Simulation summary

Task: estimate the PET-MAD-S 1.6 (machine-learned potential) result for NbTaO5 in P2/m, No. 10 (-1.5% biaxial strain in the (001) plane).
Answer: volume 13.7 Å^3/atom

Q: What does HSE06 hybrid DFT give for SnZnO2 in P4/nmm, No. 129 (remark: doubtful: the step to a band edge, which was taken from another method's bands, may not hold here)?
A: The computed electronic band gap is 1.11 eV.

Task: estimate the rev-vdW-DF2 result for Ge2Sc2Te5 in P-3m1, No. 164 (+1% biaxial strain in the (0001) plane).
Answer: volume 28.9 Å^3/atom

Q: What does DFT (PBEsol) give for Co2ZnS4 in Fd-3m, No. 227 (+1.2% biaxial strain in the (110) plane)?
A: The volume is 15.5 Å^3/atom.

Task: estimate the DFT (PBE) result for AgNi in R-3m, No. 166.
Answer: mean carrier speed at the Fermi energy 2.836 10⁵ m/s and total energy with respect to the Cmmm structure -39.70 meV per atom

Q: What does r2SCAN meta-GGA give for Sn4Cu3Au4Pd in C2/m, No. 12?
A: The volume is 18.3 Å^3/atom.

Experiment gives unstrained ZnSe (P63mc) a volume of 22.39 Å³/atom (diffraction).
Q: What does Stillinger-Weber (force field) give for wurtzite ZnSe (+1.6% uniaxial strain along [0001])?
A: The volume is 22.9 Å^3/atom.

Task: estimate the rev-vdW-DF2 result for W2Mo2Se3Te5 in P3m1 (-1% uniaxial strain along [0001]).
Answer: CBM effective mass 0.46 mₑ

Task: estimate the DFT (PBE) result for Ga2Co6Mn3Si in I4/mmm, No. 139.
Answer: density of states N(E) averaged over approximately EF ± 0.4 eV 0.467 states/eV per atom, degree of spin polarisation around EF 73.07 % and largest local spin magnetic moment μ_spin 2.734 μ_B

Task: estimate the AM05 result for Co2Ni2SiGe3 in Pm (+1.6% biaxial strain in the (001) plane).
Answer: density of states N(E) averaged over approximately EF ± 0.2 eV 0.396 states/eV per atom

In the lab, unstrained Cu (Fm-3m) shows a volume of 11.83 Å³/atom (diffraction).
Q: What does GFN1-xTB (tight binding) give for face-centered cubic Cu (+1.6% biaxial strain in the (001) plane)?
A: The volume is 14.0 Å^3/atom.

Task: estimate the PET-OMat-S (machine-learned potential) result for NbTa2TiO8 in Imm2, No. 44 (remark: without LO-TO splitting).
Answer: highest optical phonon frequency at Γ 701 1/cm

When MnGeO3 (ilmenite, R-3) is measured, a = 5.015 Å (high-pressure phase). When unstrained MnGeO3 (orthopyroxene, Pbca) is measured, the density is 4.777 g/cm³ (calculated from lattice constants, X-ray diffraction).
Task: estimate the DFT (PBEsol) result for MnGeO3 ilmenite (+0.8% biaxial strain in the (0001) plane).
Answer: unit cell dimension a 5.050 Å, length of lattice vector c 14.21 Å, density 5.572 g cm⁻³, average distance from each atom to its closest neighbor 1.927 Å, shortest center-to-vertex distance in the Ge coordination polyhedron 1.890 Å and first-shell Ge bond distance (max.) 1.959 Å

Task: estimate the DFT (PBE) result for MoGeSi in P4/mmm, No. 123 (+0.75% biaxial strain in the (001) plane).
Answer: density of states N(E) averaged over approximately EF ± 0.2 eV 0.153 states/eV per atom, ΔE vs. the undeformed cell 1.917 meV per atom and ⟨σ∥⟩ (tension positive) 2.995 GPa

Q: What does LDA (VWN) give for a 2D form of Sn2HfS6?
A: The computed Eg (direct) is 1.272 eV.

Q: What does DFT (PBE) give for ordered InP0.5As0.5 in I-42d, No. 122?
A: The computed Eg (direct) is 0.170 eV.

Q: What does r2SCAN meta-GGA give for TlSc2P3 in P-6m2, No. 187?
A: The density of states N(E) averaged over approximately EF ± 0.2 eV is 0.273 states/eV per atom.

Q: What does MACE-MPA-0 (machine-learned potential) give for V2Ta3Hf2C7 in R3m, No. 160 (+2.4% biaxial strain in the (0001) plane)?
A: The ΔE vs. the undeformed cell is 22.97 meV per atom and the ⟨σ∥⟩ (tension positive) is 13.60 GPa.

Task: estimate the PBE+D3(BJ) result for PbGeO3 in R32, No. 155 (remark: doubtful: it includes the strain energy of another functional's geometry).
Answer: formation energy per atom -1.24 eV atom⁻¹

Q: What does DFT (PBEsol) give for a 2D form of ordered Zr0.5Ti0.5SSe (+2% uniaxial strain in its plane, at right angles to a shortest lattice vector, other dimensions held)?
A: The work function is 5.50 eV.

Task: estimate the DFT-LDA result for VHfO4 in Pc, No. 7 (no spin) (remark: doubtful: it includes the strain energy of another functional's geometry).
Answer: relative energy vs. FM start 99.09 meV per V atom

Q: What does DFT (PBEsol) give for NbYN2S in P-6m2, No. 187 (+0.5% uniaxial strain along [0001]) (remark: without LO-TO splitting)?
A: The highest optical phonon frequency at Γ is 801 1/cm.

Q: What does r2SCAN meta-GGA give for Hf8C3N3 in Cm, No. 8 (Cm order with 67% unlike pairs)?
A: The formation energy per atom is -1.37 eV atom⁻¹.

Q: What does DFT (PBEsol) give for InGaAsSb in R3m (on the lattice of InGaPSb) (remark: without LO-TO splitting)?
A: The highest optical phonon frequency at Γ is 257 1/cm.